{"formula": "IrMn", "sg": "P4/mmm", "case": "+1.5% biaxial strain in the (001) plane, other dimensions held", "xc": "LDA (VWN)", "net magnetic moment μ [Bohr magnetons per atom]": 0.0}
{"formula": "orthorhombic CuAl3W10Ti2", "sg": "Fmm2", "case": "biaxially strained by +4.5% in the (001) plane", "xc": "DFT-HSE06", "atomic volume [Å^3/atom]": 16}
{"formula": "rhombohedral silver indium selenide", "sg": "R3m", "case": "Pm chemical order, 50% hetero-pairs", "xc": "DFT-PBEsol", "atomic volume [Å^3/atom]": 27, "measured": "AgInSe2 (I-42d): volume 27.00 Å³/atom (diffraction)"}
{"formula": "trigonal B4NAsSb2", "sg": "P3m1", "xc": "DFT-r2SCAN", "atomic volume [Å^3/atom]": 14}